[SevenNet-0 (machine-learned potential)] Ta2O5 (Cmmm), +2.4% biaxial strain in the (100) plane: volume = 14.6 Å³ per atom [expt.: unstrained Ta2O5 (Pmmm): volume 12.73 Å³/atom (diffraction)]
[PET-MAD-S 1.6 (machine-learned potential)] Mg2Cs2PSb (P4mm, #99): volume = 32.4 Å³ per atom
[HSE06] ZrTi3Si4 (Cm), +1% uniaxial strain along [100]: volume = 15.4 Å³ per atom
[PBEsol] anti-ThCr2Si2-type BiGd2O2, -2% biaxial strain in the (001) plane: volume = 19.7 Å³ per atom
[PBEsol] AlZnNi (Pmmm, #47): volume = 14.6 Å³ per atom
[r2SCAN-L] W3Ir (Pm-3n): volume = 15.8 Å³ per atom
[PBEsol] Al3Au5AgZr3 (Imm2, #44): volume = 17.7 Å³ per atom
[r2SCAN] BiCd2Ba4AsSb2 (Pm, #6): volume = 37.1 Å³ per atom
[PBEsol] Ag3SeF2 (Immm, #71): volume = 16.3 Å³ per atom
[HSE06] RhCaP (I41md, #109): volume = 19.0 Å³ per atom
[LAK] Mo2TiB4 (Immm, #71): volume = 9.7 Å³ per atom
[HSE06] L10 PtCr (P4/mmm, #123): volume = 14.9 Å³ per atom